First-principles data

Formula	Space group	Case	Functional	Remark	Result	experiment
Ga1 In5 Se6	Cm	two-dimensional (2D) nanosheet, 1L	HSE06@PBE	doubtful	IP 6.33 eV	-
NaLi5P2	P3m1	(11-20) surface, 6.5 Å film	DFT-PBEsol	-	electron affinity (EA) 2.49 eV	-
anatase-type tin dioxide (1 1 0) surface	I4<sub>1</sub>/amd	film 5.7 angstroms in thickness	DFT-PBE	doubtful: it includes the strain energy of another functional's geometry	specific surface energy 1.27 J/m2	-
ZnS	-	(10-10) film, about 10 Å thick	PBEsol+U	-	electron affinity (EA) 3.58 eV	-
Hf1 Mg1 O5 Ti1 (0 0 1) surface	C2/m	film 10.1 angstroms in thickness	DFT-PBEsol	-	IP 5.70 eV	-
H2 Mg4 O5	P-3m1	two-dimensional (2D) nanosheet, 1L	r²SCAN+rVV10	-	electron affinity (EA) 0.59 eV	-
C1 Hf4 N3	Cmmm	-	DFT-r2SCAN	-	a-axis length 6.425 Å; cell length b 9.094 Å; unit-cell edge length c 3.211 Å	-
Sn3SSeTe	P3m1	(11-20) surface, 6.4 Å film	DFT-r2SCAN	-	specific surface energy 0.32 J/m2	-
La1 O8 Si2 Ta1 (1 0 0) surface	I-4m2	film 3.5 angstroms in thickness	DFT-PBE	-	mean nearest-neighbour (NN) spacing 1.734 Å; geometric slab thickness excluding atomic radii 2.610 Å; shortest interatomic distance 1.616 Å	-
lautite (CuAsS)	-	(0 0 1) surface, film 10.7 angstroms in thickness	DFT-PBEsol	-	mean density of states in a window of roughly ±0.2 eV centred on E<sub>F</sub> 0.430 states/eV per atom	-
low quartz (silica)	-	(0001) surface, film 9.1 angstroms in thickness	DFT-PBEsol	-	electron affinity (EA) 4.69 eV	SiO2 (phase not stated): electron affinity = 0.9 eV
Cu2CdSn	P-6m2	-	MACE-MPA-0 (machine-learned potential)	without LO-TO splitting	maximum zone-center phonon frequency (no LO-TO splitting) 208 cm-1	-
Ru (ruthenium)	Fm-3m	substitutional cobalt, on 1 of 27 sublattice sites	DFT-PBE	-	a-axis length 3.800 Å; avg. dopant–NN distance (12 neighbors) 2.676 Å; atomic volume change ΔΩ/Ω<sub>0</sub> -0.798 %	-
MoP	P63/mmc	(11-20) surface, 4.8 Å film	DFT-PBEsol	-	specific surface energy 2.41 J/m2	-
Ge1 O8 Ti3	P2/m	neutral missing oxygen atom (site 4 of 4), 48-atom host supercell, chemical potentials taken from the elemental phases	DFT-r2SCAN	doubtful: it includes the strain energy of another functional's geometry	formation enthalpy 4.86 eV	-
YNi2B2C	I4/mmm	(100) surface, 5.3 Å film	DFT-PBE	-	mean density of states in a window of roughly ±0.2 eV centred on E<sub>F</sub> 0.539 states/eV per atom	-
A-lanthana	-	nitrogen-on-oxygen substitution (4-fold site), on 1 of 18 sublattice sites	DFT-PBE	-	substitution energy E<sub>sub</sub> 5.73 eV	-
V4Sn3GeH4	P-6m2	-	DFT-PBE	-	mean density of states in a window of roughly ±0.4 eV centred on E<sub>F</sub> 0.751 states/eV per atom; enthalpy of mixing ΔH<sub>mix</sub> from the P-6m2 end members VSnH and VGeH 22.18 meV per atom	-
bcc iron (0 0 1) surface	-	film 17.0 angstroms in thickness	DFT-PBEsol	-	specific surface energy 3.11 J/m2	Fe (bcc, Im-3m): mean surface energy = 2.1 J/m²
Mo2 S4 Se2 V1	Cm	two-dimensional (2D) nanosheet, 2L	PBE+D3(BJ)	-	mean nearest-neighbour (NN) spacing 2.395 Å; height difference Δz between the highest and lowest atoms 9.268 Å; average layer spacing d<sub>avg</sub> 5.992 Å	-
Ba1 Pt1 Si3	I4mm	neutral missing platinum atom, periodic cell with 25 atoms	DFT-r2SCAN	-	mean density of states in a window of roughly ±0.4 eV centred on E<sub>F</sub> 0.309 states/eV per atom	-
Bi3 Sb1 Te6	Cm	bromine-on-tellurium substitution (site 1 of 6), on 1 of 18 sublattice sites	SCAN	-	theoretical ε(lowest unoccupied) − ε(highest occupied) 0.000 eV	-
Cd1 Hg1 S2	P3m1	-	HSE06@PBE	-	theoretical band gap 1.03 eV	-
PtS<sub>2</sub> (platinum disulfide)	P-3m1	two-dimensional (2D) nanosheet, 4L	DFT (LDA)	-	energy of cleavage 0.33 J/m2	-
Al1 N5 Sc2 Y2	Cm	-	DFT-PBE	-	a-axis length 10.76 Å; cell length b 3.236 Å; unit-cell edge length c 8.044 Å	-
Ga2AlAs3	P63mc	In substituting for Ga (site 2 of 2), 1 in 12	DFT-PBEsol	-	substitution energy E<sub>sub</sub> 0.29 eV	-
wurtzite boron nitride	-	-	DFT-PBE	-	a-axis length 2.555 Å; unit-cell edge length c 4.225 Å	a = 2.553, c = 4.228 Å (wurtzite, XRD)
Mo1 Te4 W1	Pmmn	two-dimensional (2D) nanosheet, 1L	rev-vdW-DF2	-	ΔH<sub>f</sub> -0.07 eV atom⁻¹	-
Heusler Co<sub>2</sub>FeSi	-	-	WC	-	average Fermi velocity 2.648 10⁵ m/s; highest spin moment of any atom 2.670 μB	ordered moment = 2.6 μB (L2_1 full Heusler, for Fe, 300 K, XMCD at L2)
GaAl4P5	Imm2	(100) surface, 3.9 Å film	DFT (LDA)	-	theoretical band gap 2.15 eV	-
MgCd4Se3Te2	R3m	(11-20) surface, 4.4 Å film	WC	-	theoretical band gap 2.37 eV	-
tetragonal rutile vanadium dioxide (1 0 0) surface	-	film 4.5 angstroms in thickness	DFT (LDA)	doubtful: it includes the strain energy of another functional's geometry	specific surface energy 1.25 J/m2	-